Calculated properties

* InVC2 (space group R3m): DFT-HSE06 calculated largest energy gap near the Fermi level 1.238 eV, calculated energy separation between the highest filled and lowest empty states 1.238 eV
* ordered W0.5Mo0.5O2 (space group P-6m2): mBJ calculated largest energy gap near the Fermi level 0.536 eV, calculated energy separation between the highest filled and lowest empty states 0.536 eV
* GeBiSbTe4 (space group R3m), Se substituting for Te (next to 3 Bi), 1 in 16: HSE06@PBE calculated largest energy gap near the Fermi level 0.780 eV, calculated energy separation between the highest filled and lowest empty states 0.780 eV; vs experiment: undoped GeBiSbTe4 (trigonal, R-3m): band gap = 0.2 eV
* ordered Mg0.5Cd0.5In2O4 (space group F-43m), F atom occupying an O lattice site (F_O) (next to 3 In and 1 Mg), doped with 6.25% fluorine: DFT-PBE calculated largest energy gap near the Fermi level 1.169 eV, calculated energy separation between the highest filled and lowest empty states 0.000 eV
* pyrochlore La2Ti2O7: DFT-r2SCAN calculated largest energy gap near the Fermi level 3.272 eV, calculated energy separation between the highest filled and lowest empty states 3.272 eV; vs experiment: La2Ti2O7 (monoclinic perovskite, P21): band gap = 3.8 eV
* Ga2AlAsSb2 (space group P2_1): r2SCAN0 (remark: doubtful) calculated largest energy gap near the Fermi level 1.531 eV, calculated energy separation between the highest filled and lowest empty states 1.531 eV
* TiO2-II: WC calculated largest energy gap near the Fermi level 2.670 eV, calculated energy separation between the highest filled and lowest empty states 2.670 eV; vs experiment: TiO2 (Pbcn): band gap = 3.18 eV (powder, nanostructure, valence-loss EELS and UV-VIS diffuse reflectance)
* HfZrO4 (space group P-4m2), under -1% of biaxial strain in the (001) plane: LDA (VWN) calculated largest energy gap near the Fermi level 4.185 eV, calculated energy separation between the highest filled and lowest empty states 4.185 eV